DFT results

| compound | space group | system | method | remark | calculated bandgap energy [eV] | measured |
|---|---|---|---|---|---|---|
| CsRbSnBrI$_5$ | Imm2 | - | DFT (LDA) | - | 0.00 | - |
| NaSnN | P6$_3$mc | -1% uniaxial strain parallel to [0001] | HSE06@PBE | - | 1.76 | - |
| Si$_5$CGe$_4$ | R3m | biaxially strained by +3% in the (0001) plane | GFN1-xTB (tight binding) | - | 0.00 | - |
| Nb2CuAl | Pmmm | +2% biaxial strain in the (001) plane | DFT-PBEsol | - | 0.00 | - |
| TlInBi2F8 | Cm | -0.5% uniaxial strain along [100] | HSE06@PBE | - | 4.24 | - |
| Al$_2$AsSb | R3m | at 2 gigapascals | DFT-PBEsol | - | 0.51 | - |
| PtNiAl3 | P3m1 | at 12 GPa | WC | - | 0.00 | - |
| CdSn2CuO4 | P4mm | at 3 GPa | DFT-r2SCAN | - | 0.00 | - |
| 2H-SiGe | - | - | HSEsol | - | 0.95 | Si0.5Ge0.5 (alloy, amorphous): optical gap = 1.45 eV (film, hydrogenated a-Si,Ge:H, about 50 at.% Ge, glow discharge, Tauc plot) |
| Ge$_7$Si$_5$ | Cm | - | HSE06@PBE | - | 0.70 | - |
| alpha-cesium tin iodide | - | - | vdW-DF | - | 0.79 | - |
| SnPbGe2Se4 | Pm | - | HSE03 | - | 0.81 | - |
| NbWMoSi$_6$ | Fmm2 | (001) plane strained biaxially by +2.4%, remaining dimensions unchanged | revTPSS | - | 0.00 | - |
| CaPbTi2O6 | Pmm2 | -2.25% uniaxial strain along [010] | DFT (LDA) | - | 2.23 | - |
| Al$_4$Te$_2$SeS | P3m1 | at 4 gigapascals | HSE06@PBE | - | 1.19 | - |
| Ge$_2$SSe | - | ultrathin sheet | DFT (LDA) | - | 0.95 | - |
| MoSSe | P-3m1 | +4.5% uniaxial strain along [0001], other dimensions held | PBE0 | - | 2.06 | MoSSe (Janus 1H monolayer, P3m1): optical gap = 1.75 eV (monolayer, 77 K, photoluminescence) |
| Ga$_2$AlP$_3$ | Imm2 | - | HSE06@PBE | - | 2.37 | - |
| HfTiS4 | P-3m1 | - | PBE+D3(BJ) | doubtful: the gap is so narrow that the bands may be crossed or inverted | 0.13 | - |
| WVMo$_2$S$_8$ | P$\bar{6}$m2 | - | rev-vdW-DF2 | - | 0.00 | - |
| In$_2$Ge$_2$O$_5$ | P$\bar{3}$m1 | fixed Lu$_2$Ge$_2$O$_5$ cell | HSE06@PBE | - | 1.07 | - |
| GaAsP$_2$Se$_6$ | R3 | - | GW (G₀W₀@PBE) | - | 1.08 | - |
| barium peroxide (BaO$_2$) | Cmmm | - | GW (G₀W₀@PBEsol) | - | 3.70 | - |
| TiWC | P3m1 | at 10 gigapascals | DFT-r2SCAN | - | 0.00 | - |
| KBiO2 | R-3m | at 10 GPa | HSE06@PBE | - | 1.96 | - |
| W$_4$MoN$_5$ | Cm | at 12 gigapascals | LAK | - | 0.00 | - |
| zirconium disulfide (ZrS$_2$) | - | ultrathin sheet, uniaxial strain ε$_{xx}$ = +2%, x ∥ shortest lattice vector | DFT-PBEsol | - | 1.19 | - |
| aluminum tantalate (AlTaO$_4$) | P2/c | - | DFT-PBEsol | - | 3.54 | - |
| Ga$_2$TeSe | P3m1 | ordered P3m1 structure with 0% unlike-atom pairs | HSE06@PBE | - | 0.92 | GaTe0.5Se0.5 (alloy, monoclinic, C2/m): band gap = 1.8 eV (nanostructure, photoluminescence) |
| Ni2SeTe | P-3m1 | - | DFT-PBE | - | 0.00 | - |
| niobium iron antimonide (NbFeSb) | F$\bar{4}$3m | +4.5% shear deformation between [001] and [110] | B3LYP | - | 1.59 | unstrained NbFeSb (F-43m): band gap = 0.51 eV (at an unstated temperature, from high-temperature transport measurements) |
| scandium oxide (Sc$_2$O$_3$) | P6/mmm | fixed Y$_2$O$_3$ cell | DFT-HSE06 | - | 2.92 | unstrained Sc2O3 (cubic, Ia-3): band gap = 6.0 eV |